DFT results

NaIrF6 (space group R-3) by r²SCAN => mean atomic volume 14.5 Å3/atom
Cd2SbAs2Cl (space group C2/c) by r2SCAN+rVV10 => magnetic moment per atom 0.00 Bohr magnetons per atom
ZrAsTe (011) surface (space group Immm) by r2SCAN+rVV10 => surface energy γ 0.54 J/m2
La3Tl (space group Pm-3m) by r²SCAN => mean atomic volume 32.7 Å3/atom [experimental value: volume = 32.39 Å³/atom (diffraction)]
Tl2HgSiTe4 (space group I-42m) by r2SCAN+rVV10 => calculated energy band gap 0.62 eV
ScAlTe3 (space group Ama2) by r2SCAN+rVV10 => D_calc 4.52 g/cc, energy relative to competing phases 18 meV/atom, atomization energy per atom 4.06 eV per atom
ThCr2Si2-type SrCo2Si2 (space group I4/mmm) by PBEsol => D_calc 5.46 g/cc, energy relative to competing phases 18 meV/atom, total density of states (TDOS) at E_F 0.38 per eV per atom
Ca6N3HBr2 (space group P-3m1) by r²SCAN => shear modulus 40 GPa, Young's modulus (Y) 98 GPa
Ti4Cr2Ge5 (space group Ibam) by r2SCAN+DMFT at 600 K with a fixed double counting, paramagnetic => paramagnetic DMFT band gap 0.0 eV, mass enhancement m*/m from DFT+DMFT 1.33, γ per formula unit (DMFT) 25.1 mJ/(mol K²), largest instantaneous local magnetic moment along one axis from DMFT 2.04 Bohr magnetons, DMFT long-time local moment along one axis in the paramagnetic state, maximum over sites 0.51 Bohr magnetons
ScCo4Ge6 (space group I-42m), (310) surface, no spin by r²SCAN => surface energy γ 1.40 J/m2
Zr2MoO6 (space group C2/m) by r²SCAN => B_0 230 GPa
MnFeCo2 (space group Fm-3m) by r²SCAN => magnetic moment per atom 2.27 Bohr magnetons per atom
CaSbO2I (space group Cmcm) by r2SCANh => calculated energy band gap 3.64 eV
KNa3Al4Si4O16 (space group P21) by r2SCAN+rVV10 => mean atomic volume 12.7 Å3/atom [experimental value: KNa3Al4Si4O16 (P63): volume = 13.02 Å³/atom (diffraction)]
Mn2GeI6 (space group P-31m) by r2SCAN+U+rVV10 => mean atomic volume 34.5 Å3/atom
Ni4As3SeS4 (space group R3) by r²SCAN => mean atomic volume 15.6 Å3/atom